DFT results

LiCl (Pm-3m) by SCAN => formation energy from the elements -1.80 eV per atom; vs measured: LiCl (Fm-3m): formation enthalpy = -2.119 eV/atom
dirubidium tungstate (Rb2WO4) (Fd-3m) by PET-OMat-S (machine-learned potential) => average volume per atom 20.9 A^3/atom; vs measured: Rb2WO4 (C2/m): volume = 20.38 Å³/atom (diffraction)
sodium fluoride (NaF) (Fm-3m), at the lattice parameters of AgF by GGA-PBE => computed smallest valence-to-conduction band gap at the same k-point 5.525 eV; vs measured: unstrained NaF (Fm-3m): band gap = 11.5 eV (approximate value)
Ba2ZnTeO6 (Fm-3m), +2% (001) biaxial strain, out-of-plane dimension fixed by GGA-PBEsol => lowest q = 0 optical phonon frequency ν_opt (minus sign if imaginary) 76.77 cm^-1
Se (P3121) by PBE+D3(BJ) => second-order elastic constant C33 98.39 GPa, second-order elastic constant C44 37.37 GPa, ν (Hill average) 0.220; vs measured: C33 = 76.1 GPa (trigonal, single crystal, 298 K), C44 = 14.9 GPa (hexagonal, single crystal, 300 K), Poisson's ratio = 0.27 (trigonal, isotropic value calculated from elastic data)
ZrSi5N8 (R-3m) by PET-OMat-S (machine-learned potential) => VRH shear modulus G 184.7 GPa, Hill Young's modulus E_H 440.6 GPa, second-order elastic constant C11 541.2 GPa, second-order elastic constant C12 111.3 GPa, second-order elastic constant C13 103.7 GPa, second-order elastic constant C33 440.6 GPa
rocksalt mercury(II) telluride by GGA-PBEsol => second-order elastic constant C44 15.97 GPa, ν (Hill average) 0.343, longitudinal wave velocity of the polycrystalline aggregate 2.975 km s⁻¹, S-wave velocity of the polycrystalline material 1.456 km s⁻¹, Θ_D (elastic) 162.3 K; vs measured: HgTe (F-43m): Poisson's ratio = 0.344 (isotropic average of measured elastic constants), longitudinal speed of sound = 2.76 km/s (298 K); HgTe (zincblende, F-43m): Debye temperature = 148 K (calorimetric, low-temperature limit)
Hf2ZrS6 (R-3), -1% isotropic strain within the (0001) plane by r²SCAN => computed VBM–CBM gap 1.03 eV
TaWS4, two-dimensional structure, in-plane uniaxial ε = +1.5%, ⊥ shortest lattice translation by GGA-PBE (remark: without LO-TO splitting) => top zone-centre optical mode 392 cm^-1
Ge2SbGaTe5 (P3m1) by rev-vdW-DF2 => average volume per atom 28.3 A^3/atom
Li2MnCl4 (Cmmm) by GGA-PBE => maximum spin magnetic moment on a single atom 4.768 Bohr magnetons
Pb2GeSiO8 (Cmm2) by GGA-PBEsol => VRH shear modulus G 77.52 GPa, Hill Young's modulus E_H 203.1 GPa, ν (Hill average) 0.310, longitudinal wave velocity of the polycrystalline aggregate 5.943 km s⁻¹, S-wave velocity of the polycrystalline material 3.118 km s⁻¹, Θ_D (elastic) 464.6 K
RuMoCN (P63mc) by r²SCAN => formation energy from the elements 0.16 eV per atom
In6Sb5Bi (P-4m2) by GGA-PBE => unit cell dimension a 4.720 angstrom, lattice constant c 19.99 angstrom, ρ 5.618 g/cm³, average nearest-neighbor distance ⟨d_NN⟩ 2.884 angstrom
Fe3Pb (Fm-3m) by GGA-PBE => ρ 10.72 g/cm³, average nearest-neighbor distance ⟨d_NN⟩ 2.661 angstrom, unit cell dimension a 6.145 angstrom, mean distance d_avg of the 8 nearest atoms from the Pb site 2.661 angstrom
SrHfO3 (Imma), +0.5% uniaxial strain along [100] by HSE06@PBE => computed smallest valence-to-conduction band gap at the same k-point 5.959 eV; vs measured: SrHfO3 (Pnma): band gap = 6.1 eV (film, spectroscopic ellipsometry)